- amorphous In-Ga-Zn oxide (In:Ga:Zn = 1:4:1), Ga atom (neighbours O at 1.84, 1.85, 1.89 and 1.95 Å; nearest metal Zn at 3.09 Å; 2.03 Å from the defect) at an O vacancy (charge +1; the missing O was bonded to 3 Ga; nearest metals Ga at 1.8 Å, Ga at 2.0 Å, Ga at 2.2 Å, Ga at 3.1 Å and Zn at 3.1 Å): LAK on r2SCAN geometries (remark: not checked against measurements; a learned potential made the glass; it may ionize in a larger cell; the isotropic part lacks core polarization; this form is never the stable one in HSE06) isotropic ⁶⁹Ga hyperfine coupling 131 MHz, principal ⁶⁹Ga hyperfine value (smallest in size) 126 MHz, principal ⁶⁹Ga hyperfine value (middle in size) 127 MHz, principal ⁶⁹Ga hyperfine value (largest in size) 140 MHz
- cubic boron arsenide, Na interstitial, charge state +1, free-carrier scattering neglected, defect concentration 1 × 10²⁰ cm⁻³, T = 300 K, RTA: PBEsol (partly with r2SCAN force constants) + T-matrix and Boltzmann transport (remark: the same calculation in r2SCAN missed its lab check on dopants that give free carriers) phonon frequency (below which 50% of the heat is carried) 2.9 THz, phonon mean free path (below which 50% of the heat is carried) 540 nm
- Al-substituting P at the [001] symmetric tilt Σ5 (310) grain boundary in CsCl-type NiAl, optimal segregation site, A = 0.78 nm² per solute atom: r2SCAN shortest P-Ni distance from the solute 2.24 Å, shortest P-Al distance from the solute 2.43 Å, Voronoi volume of the P solute 11.9 Å³
- PdAsS (P2_13, No. 198): r2SCAN lattice constant a 5.992 Å; vs experiment: a = 5.949 Å
- shorted parallel-plate capacitor made of (0001)-oriented WZ Al0.67Sc0.33N and (111)-oriented, carbon-terminated TaC electrodes, ferroelectric: 8 cation layers, single domain, ordering: zigzag minority-cation chains, electrodes: rock-salt TaC strained to the ferroelectric, interfaces: abrupt: r2SCAN+rVV10 (remark: not checked against measurements) lower principal strain of the electrode to fit the film (positive if tensile) 3.3 %, higher principal strain of the electrode to fit the film (positive if tensile) 3.8 %
- bare Ge(001)-(2×1) surface, biaxial strain +1.5%, reaction GeH4(g) → GeH3* + H* (dissociative adsorption) at the two atoms of one dimer (bare Ge and bare Ge), periodic surface cell, 2.64 nm²: transition-state theory on RPBE//r2SCAN+rVV10 (remark: r2SCAN+rVV10 missed its lab check on barriers) log10 of the rate of crossing the barrier in s⁻¹ (from the gas at 1 Torr, per free site, 300 °C) -3.3, log10 of the rate of crossing the barrier in s⁻¹ (from the gas at 1 Torr, per free site, 400 °C) -2.4, log10 of the rate of crossing the barrier in s⁻¹ (from the gas at 1 Torr, per free site, 500 °C) -1.7
- amorphous InGaZnO4 quenched at 3 K/ps, In atom (bonded to 5 O at 2.03 to 2.27 Å), no defects, quench #3: LAK on r2SCAN geometries (remark: such values missed their lab check, which had only other elements; a learned potential made the glass) quadrupole coupling C_Q of ¹¹⁵In -316 MHz
- hafnium dioxide (P2_1/c, No. 14), baddeleyite structure, a < b < c, β = 100°, (110)[00-1] shear, all other stress components relaxed: r2SCAN strain energy (at 1.4% shear strain) 0.6 meV/atom, strain energy (at 3.5% shear strain) 4.0 meV/atom, strain energy (at 7% shear strain) 15.8 meV/atom, strain energy (at 8.8% shear strain) 24.4 meV/atom, strain energy (at 10.5% shear strain) 34.5 meV/atom, strain energy (at 11.3% shear strain) 39.4 meV/atom
- h-BN on monolayer MoS2, Mo atom (bonded to 6 S at 2.39 Å; 3.1 Å into the monolayer MoS2 from the interface) in a stack: HSE06 on HSE06+D3(BJ) geometries (remark: one small model of the interface) intrinsic-atomic-orbital (IAO) charge of Mo (ground state) 0.41 e
- Br-loss channel forming TaOBr⁻ in DEA to gaseous TaOBr2: B2GP-PLYP-D3(BJ)//ωB97X-D3(BJ) (remark: not checked against measurements; includes a large, rough spin-orbit shift) thermochemical threshold energy at 0 K 2.81 eV
- an N dangling bond (backed by two Si) near the interface of Si3N4 on Si(001), 1.6 Å into the amorphous Si3N4 from interface 1, total charge 0, reaction: N• + H2 → N-H + H: r2SCAN + harmonic transition-state theory (remark: one path at one site in one model; the bonds that change differ from those named; only H's modes are counted; no tunnelling; not checked against measurements) kinetic isotope effect on the forward rate, hydrogen over deuterium (at 125 °C) 4.2, kinetic isotope effect on the forward rate, hydrogen over deuterium (at 400 °C) 2.7, kinetic isotope effect on the reverse rate, hydrogen over deuterium (at 125 °C) 3.1, kinetic isotope effect on the reverse rate, hydrogen over deuterium (at 400 °C) 2.2
- the gas-phase reaction [Li(NH2)]2 → 2 Li(NH2): a collision-limit estimate on CCSD(T)//PBE0-D3(BJ) (remark: not checked against measurements) log10 of an upper bound on the high-pressure rate constant in s⁻¹ (200 °C) -10.0, log10 of an upper bound on the high-pressure rate constant in s⁻¹ (300 °C) -5.2, log10 of an upper bound on the high-pressure rate constant in s⁻¹ (400 °C) -1.8
- amorphous In-Ga-Zn oxide (In:Ga:Zn = 1:3:6), O atom (neighbours Ga at 1.82 Å (which has 4 O), Zn at 1.95 Å (4 O), Zn at 1.99 Å (4 O); 2.77 Å from the defect) at an O vacancy (charge +2; the missing O was bonded to 1 In, 2 Ga and 1 Zn; nearest metals Zn at 2.3 Å, In at 2.6 Å, Ga at 2.8 Å, Ga at 2.9 Å and Ga at 3.1 Å), 1 eV broadening, energy scale calibrated to ZnO's measured peak: r2SCAN with half a core hole (remark: such values missed their lab check; a learned potential made the glass) onset of the O K-edge absorption (where the cross-section reaches 0.25 Mb) 531.95 eV, centroid of the O K-edge absorption (over 528 to 548 eV) 538.66 eV, peak energy of the O K-edge absorption (1st of 3 peaks) 536.2 eV, peak energy of the O K-edge absorption (2nd of 3 peaks) 537.5 eV, peak energy of the O K-edge absorption (3rd of 3 peaks) 543.1 eV
- amorphous multicomponent oxide with In, Ga and Zn cations in a mole ratio of 1:2:1, O atom (bonded to 2 In, 1 Ga and 1 Zn; 3.42 Å from the defect) at interstitial H (charge +1; as a hydroxyl; nearest metals Zn at 2.4 Å, Zn at 2.5 Å, Zn at 2.7 Å, Ga at 3.1 Å and Ga at 3.1 Å): r2SCAN (remark: such values missed their lab check; a learned potential made the glass; the sign means little, as η is near 1) quadrupole coupling C_Q of ¹⁷O -2.87 MHz, field-gradient asymmetry η 0.96
- glassy Al3O3N, reaction Al-O + H2O → Al-OH + H-O of one molecule with one Al-O bond, min. found across such bonds: PBE0-D3(BJ) on r2SCAN+rVV10 geometries (remark: barely checked against measurements; a learned potential made the glass; probably about 0.2 eV too low, to judge by coupled cluster on molecules; the search is unsure in glasses with a metal; the molecule may have easier ways to react; a higher saddle may lie on the way) transition-state energy (relative to the free gas and the empty glass) 0.04 eV
- ruthenium aluminide (Pm-3m, No. 221), unsupported 0.78-nm-thick nanosheet with (111) faces, made, 9 atomic planes, Al termination on each side, ordered O adsorption on the top surface at 6.5 atoms nm⁻²: r2SCAN (remark: this method missed its lab check on elements' work functions) work function (mean of the top and bottom faces) 5.19 eV